NiV2Te4 [C2/m] | r2SCAN | V/N 23.2 A^3/atom
V6IrGa [Pm-3] | r2SCAN | V/N 13.4 A^3/atom
Rb2KTiCl6 [Immm] | r2SCAN+U+rVV10 | V/N 30.0 A^3/atom
Ca2FeTeO6 [P-1] | r2SCAN+U | V/N 12.1 A^3/atom
CuZn2GaSe4 [R3m] | r2SCAN | V/N 22.7 A^3/atom
Th2Cr2C3 [C2/m] | r2SCAN | V/N 14.8 A^3/atom
La3Ag3Zn8 [Immm] | r2SCAN | V/N 19.9 A^3/atom
Y5Te5Se2 [C2/m] | r2SCAN+rVV10 | V/N 29.9 A^3/atom
SrIr2GeSi [P4/nmm] | r2SCAN | V/N 18.1 A^3/atom
C18H20N4O4 [P1] | r2SCAN+rVV10 | V/N 8.7 A^3/atom [experimental value: volume = 9.30 Å³/atom (100 K, diffraction)]
Cu6AuAl2 [P-1] | r2SCAN | V/N 12.8 A^3/atom
Ti6GaC4 [Cmcm] | r2SCAN | V/N 11.9 A^3/atom
Rb2Ag2MgCl6 [R-3m] | r2SCAN+rVV10 | V/N 27.9 A^3/atom
Ba7Mg2Au2 [Cmmm] | r2SCAN | V/N 47.0 A^3/atom
MgNiRuP2 [I-4m2] | r2SCAN | V/N 13.9 A^3/atom
LaPd5In2 [Immm] | r2SCAN | V/N 19.7 A^3/atom
Li2MnZrS4 [P2/m] | r2SCAN | V/N 17.9 A^3/atom
V10Fe [C2/m] | r2SCAN | V/N 13.0 A^3/atom
Ca2MnIr4Si3 [P-4m2] | r2SCAN | V/N 16.9 A^3/atom
AgGaP2Se6 [P-31c] | r2SCAN+rVV10 | V/N 23.6 A^3/atom [experimental value: volume = 23.44 Å³/atom (diffraction)]
Sc4Pt3Cu [R-3m] | r2SCAN | V/N 17.5 A^3/atom
Mn2Ni4Zn3 [P-3m1] | r2SCAN | V/N 12.0 A^3/atom
Y6Se2S3 [R-3m] | r2SCAN | V/N 23.6 A^3/atom
Fr2KGdBr6 [Fm-3m] | r2SCAN+rVV10 | V/N 40.2 A^3/atom